Calculated properties

Crystal; Space group; System; Method; Result; observed
TiHfSi; P4/nmm, tetragonal; -; PBEsol+DMFT; "max. long-lived d moment (PM state) 0.268 Bohr magnetons; largest instantaneous d-electron local moment 1.653 Bohr magnetons; mass enhancement m*/m 1.223"; -
Rh2YB2C; I4/mmm, tetragonal; -; r²SCAN; (ρλ)_c 15.20 10⁻¹⁶ Ω m²; -
Y5Ge; C2/m, monoclinic; -; r²SCAN; lowest optical phonon frequency at Γ (imaginary shown as negative) 29.54 cm^-1; -
hexagonal Mn3Ge; -; -2.25% axial strain along [0001] at fixed cross-section; PBEsol; calculated energy gap 0.00 eV; unstrained Mn3Ge (phase not stated): band gap 0 eV (a metal, no gap)
SnTi2Sr3O9; P-3m1, trigonal; -; evGW@r2SCAN; calculated energy gap 5.38 eV; -
Ga3BNP3; Cm, monoclinic; -; r²SCAN; E_form -0.26 eV/atom; -
IrMoNbZr; F-43m, cubic; -; MACE-MPA-0 (machine-learned potential); "VRH shear modulus G 85.05 GPa; Young's modulus (Voigt–Reuss–Hill average) 227.4 GPa; elastic constant C11 382.0 GPa; elastic constant C12 157.3 GPa; elastic constant C44 70.50 GPa; Hill-averaged Poisson ratio 0.337"; -
Al2Ga2PN3; P3m1, trigonal; -; r²SCAN; E_form -0.69 eV/atom; -
lithium aluminum iodide (LiAlI4); I-4, tetragonal; -1.5% (100) biaxial strain; HSE06; atomic volume 42.9 Å^3/atom; -
Zn2Mg4S4TeSe; Cm, monoclinic; -; HSE06; K0 57 GPa; -
Ti2WS5Te; P3m1, trigonal; in the unit cell of WMo2S5Te; HSE06+D3(BJ); calculated energy gap 0.00 eV; -
Ga4BSb5; Imm2, orthorhombic; -; r²SCAN; "lowest optical phonon frequency at Γ (imaginary shown as negative) 51.33 cm^-1; mean phonon thermal conductivity κph at a temperature of 300 K 21.26 W/(m K); isotropic average of the lattice thermal conductivity tensor at 300 K in the absence of isotopic disorder 21.72 W/(m K)"; -
AlPt6Ta; P4/mmm, tetragonal; -; LDA; calculated energy gap 0.00 eV; -
Ta2CoNi3; R-3m; -; r2SCAN+rVV10; E_form -0.19 eV/atom; -
Sb2Se2Te; R3m, rhombohedral; ε_[1-100] = +1.2%, uniaxial; r2SCAN+D3(BJ); "lattice parameter a 4.147 Å; c-axis length 29.39 Å; mass density 6.067 g/cm3; nearest-neighbor distance averaged over all atoms 2.901 Å; distance from tellurium to the closest atom in its first coordination shell 2.961 Å; d_max from Te to its first coordination shell 2.961 Å"; unstrained Sb2Se2Te (R3m): a = 4.112, c = 29.495 Å (diffraction)
CsTlO2; R-3m; -; r2SCAN+D3(BJ)-ATM; calculated min. direct gap 1.606 eV; -